Computed values

Within GGA-PBEsol, CsLiAu2S2 (Cmme, orthorhombic) is found to have an average volume per atom of 24.8 Å3/atom.
CsRh2P2 (I4/mmm, tetragonal) was studied in r²SCAN+rVV10, where its average volume per atom equals 21.9 Å3/atom.
Within r²SCAN+rVV10, LiCu3S2 (Ibam, orthorhombic) is found to have an average volume per atom of 17.5 Å3/atom.
Within r²SCAN+U, LiMoF4 (P2_1/c, monoclinic) is found to have an average volume per atom of 12.0 Å3/atom.
Pr2Ru2I (P6_3/mmc, hexagonal) was studied in r²SCAN, where its average volume per atom equals 28.5 Å3/atom.
phosphorus pentachloride (R3m, rhombohedral) was studied in r²SCAN+D4, where its average volume per atom equals 29.2 Å3/atom.
Within GGA-PBE, La8Ni4Al4I3 (P-6m2, hexagonal) is found to have an average volume per atom of 30.9 Å3/atom.
SrIrSi2As (I4mm, tetragonal) was studied in r²SCAN, where its average volume per atom equals 19.0 Å3/atom.
quadruple perovskite CaCu3Mn4O12 was studied in GGA-PBE, where its average volume per atom equals 9.5 Å3/atom. As measured, it has a volume of 9.49 Å³/atom (diffraction).
Y7CoI12 (R-3) was studied in r²SCAN+U+rVV10, where its average volume per atom equals 36.3 Å3/atom.
Within r²SCAN, TmHfNi4 (F-43m) is found to have an average volume per atom of 13.9 Å3/atom.
Within r²SCAN+rVV10, Cs2CaMgBi2 (Ibam) is found to have an average volume per atom of 41.0 Å3/atom.
ScP5 (P2_1/m, monoclinic) was studied in r²SCAN, where its average volume per atom equals 18.7 Å3/atom.
MnPt6Zn (Fm-3m, cubic) was studied in r²SCAN, where its average volume per atom equals 14.9 Å3/atom.
LaTa2O6 (Cmmm) was studied in r²SCAN, where its average volume per atom equals 13.8 Å3/atom.
CdMnO3 (Pnma) was studied in r²SCAN+U, where its average volume per atom equals 10.3 Å3/atom.
Within r²SCANh, PbCuO2Br (P21/m) is found to have an average volume per atom of 20.3 Å3/atom.
Al2Si2O7 (P-1, triclinic) was studied in r²SCAN, where its average volume per atom equals 10.4 Å3/atom.
Within r²SCAN+U, Rb8Mn4F19 (Pm-3m, cubic) is found to have an average volume per atom of 18.6 Å3/atom.
Within GGA-PBE, BaCrSe2 (Pnma, orthorhombic) is found to have an average volume per atom of 28.9 Å3/atom.
Within r²SCAN, K2NaPrAs2 (P-4m2) is found to have an average volume per atom of 32.4 Å3/atom.
Ta3W2GeC4 (P-6m2, hexagonal) (no spin) was studied in r²SCAN, where its average volume per atom equals 11.9 Å3/atom.
Within r²SCAN, LiLa2RhO6 (P2_1/c, monoclinic) is found to have an average volume per atom of 12.1 Å3/atom.
Li8La2Mg9 (R-3m, rhombohedral) was studied in r²SCAN, where its average volume per atom equals 23.7 Å3/atom.